Computed values

When a (0001) slab of ScCd3 in #194 (9.6 Å slab) is calculated with PBEsol, the surface energy γ is 0.96 J m⁻².
When a neutral Ta vacancy (site 1 of 3) in HfTa2C3 in P-3m1 (48-atom cell) is calculated with MS2, the N(E) within ~0.4 eV of EF is 0.269 states/eV per atom.
We ran PET-OMat-S (machine-learned potential) on ordered PtGe0.5Si0.5 in #31 (remark: without LO-TO splitting) and found that its ω_max(Γ) is 385 1/cm.
When S substituting for N in β-TaNO in P21/c (25% S) is calculated with PBEsol, the computed maximum gap around the Fermi energy is 1.535 eV and the computed occupied-unoccupied gap is 0.000 eV. In experiments on undoped TaNO (P21/c), the optical gap is 2.4 eV (at an unstated temperature, by diffuse reflectance).